When rutile RuO<sub>2</sub> is calculated with HSE06, the volume is 10.2 Å³/atom. Experiment gives it a volume of 10.45 Å³/atom (diffraction).

When μ-phase Ta<sub>7</sub>Ni<sub>6</sub> is calculated with PBEsol, the volume is 14.0 Å³/atom.

We ran r2SCAN on K4TaNb3N8 (P-4) and found that its volume is 18.3 Å³/atom.

When Ca<sub>2</sub>SrCuO<sub>4</sub> (calcium strontium copper oxide) (Cmmm, orthorhombic) is calculated with LDA, the volume is 13.5 Å³/atom.